DFT results

Formula & Symmetry & Case & Theory & Remark & Result & expt. \\
\hline
YGaAl6N8 & C2/m & - & MACE-MPA-0 (machine-learned potential) & without LO-TO splitting & highest-frequency Γ mode without LO–TO splitting 805 1/cm & - \\
Sn5Si7 & Cm & - & RPBE & doubtful: it includes the strain energy of another functional's geometry & formation energy 0.2 eV atom⁻¹ & - \\
MnFeF4 & P-4m2 & - & PBE+U & - & magnetization M 0.0 Bohr magnetons per atom & - \\
W3Mo2N5 & Cm & -1% biaxial strain in the (100) plane & GGA-PBEsol & - & V/N 10 Å^3/atom & - \\
delta3-molybdenum mononitride & - & +1% biaxial strain in the (0001) plane & PET-OMAD-S (machine-learned potential) & - & strain energy 3.159 meV per atom; avg. in-plane stress (+ = tension) 5.109 GPa & - \\
MnHgSeTe & P3m1 & - & SevenNet-0 (machine-learned potential) & not the ground state & V/N 32 Å^3/atom & - \\
MnTiO4 & Cmmm & - & DFT-LDA & not the ground state & V/N 10 Å^3/atom & - \\
FePtCo6 & P4/mmm & - & SevenNet-l3i5 (machine-learned potential) & - & C44 130.6 GPa & - \\
Ge4Si & C2/m & +1.6% biaxial strain in the (100) plane & GFN1-xTB (tight binding) & - & V/N 24 Å^3/atom & - \\
SnZnTe2 & P4/mmm & - & DFT-LDA & - & V/N 25 Å^3/atom & - \\
W2Mo2S7Se & P3m1 & -1.5% biaxial strain in the (0001) plane & PBE+D3(BJ) & - & CBM effective mass 0.51 mₑ & - \\
Sr2HfSnO6 & C2/m & - & HSE06@PBE & - & calculated direct band gap 5.972 eV & - \\
Cd5S3Se2 & Cm & -1.5% biaxial strain in the (001) plane & GGA-PBE & - & maximum first-shell Cd–neighbour separation r_max 2.673 Å; out-of-plane strain normal to (001) 1.807 % & - \\
Ta6NiZn & Pm-3 & - & PET-OMat-S (machine-learned potential) & - & V/N 17 Å^3/atom & - \\
MoAl2 & I41/amd & at 4 GPa & SCAN & - & density of states N(E) averaged over approximately E_F ± 0.4 eV 0.660 states/eV per atom & - \\
In2Ga3AlN6 & Cm & +0.75% biaxial strain in the (100) plane & MACE-MPA-0 (machine-learned potential) & - & strain energy 1.440 meV per atom; avg. in-plane stress (+ = tension) 2.350 GPa & - \\
SbAlPAs & Pmm2 & - & GGA-PBEsol & - & formation energy -0.1 eV atom⁻¹ & - \\
NaBaGaF6 & P312 & - & GGA-PBE & - & theoretical density 3.774 g/cc; mean distance to the closest neighbouring atom 2.056 Å; lattice constant a 5.662 Å; c lattice constant 5.453 Å; average Na-site bond length (6 nearest neighbors) 2.297 Å & - \\
Ti4NbN5 & R-3m & -1.6% uniaxial strain along [0001] & GGA-PBEsol & - & V/N 9 Å^3/atom & - \\
CdHgTe2 & R3m & - & GGA-PBE & - & theoretical density 6.450 g/cc; mean distance to the closest neighbouring atom 2.872 Å; lattice constant a 4.698 Å; c lattice constant 22.96 Å; minimum distance from Hg to any other atom 2.877 Å & - \\
Cu2InScO4 & P-31m & - & HSE & - & calculated electronic band gap 2.5 eV & - \\
cubic rubidium selenide & - & - & r2SCAN+D3(BJ) & - & V/N 42 Å^3/atom & volume 42.97 Å³/atom (diffraction) \\
Ge2SSe & R-3m & at 2 GPa & MACE-MPA-0 (machine-learned potential) & - & V/N 21 Å^3/atom & - \\
Fe5Co4Pd & P4/mmm & +1% biaxial strain in the (001) plane, other dimensions held & PET-OMat-S (machine-learned potential) & - & strain energy 2.624 meV per atom; avg. in-plane stress (+ = tension) 3.431 GPa & - \\
tetrataenite (FeNi) & - & +2% biaxial strain in the (001) plane, other dimensions held & DFT-LDA & - & magnetization M 1.6 Bohr magnetons per atom & unstrained Fe0.5Ni0.5 (alloy, Fm-3m): saturation moment per atom 1.65 μB (magnetisation) \\
Y2InGaO6 & R3 & - & MACE-MPA-0+D3(BJ) (machine-learned potential) & - & lowest optical phonon frequency at Γ (imaginary shown as negative) 130.0 1/cm & - \\
AlB2N2P & Cm & -1% biaxial strain in the (001) plane & r2SCAN+D3(BJ) & - & strain energy 1.785 meV per atom; avg. in-plane stress (+ = tension) -2.333 GPa & - \\
Ru2CoPdSi8 & R3m & - & GGA-PBEsol & - & theoretical density 5.695 g/cc; mean distance to the closest neighbouring atom 2.373 Å; lattice constant a 3.786 Å; c lattice constant 41.73 Å; average Pd-site bond length (8 nearest neighbors) 2.498 Å & - \\
MgZn3O4 & P3m1 & -2% uniaxial strain along [0001] & GGA-PBEsol & doubtful & ε(0) 9 & - \\
ZrMoN2 & P4/mmm & - & PET-OMat-S (machine-learned potential) & - & V/N 11 Å^3/atom & - \\
rutile stannic oxide & - & +1.6% biaxial strain in the (001) plane & rigid-ion Morse (force field) & - & strain energy 7.558 meV per atom; avg. in-plane stress (+ = tension) 6.171 GPa & - \\
GaAl2N3 & C222 & - & HSE06@PBE & - & calculated electronic band gap 4.6 eV & GaAl2N3 (alloy, P63mc): band gap 4.87 eV (film, optical transmittance and reflectance) \\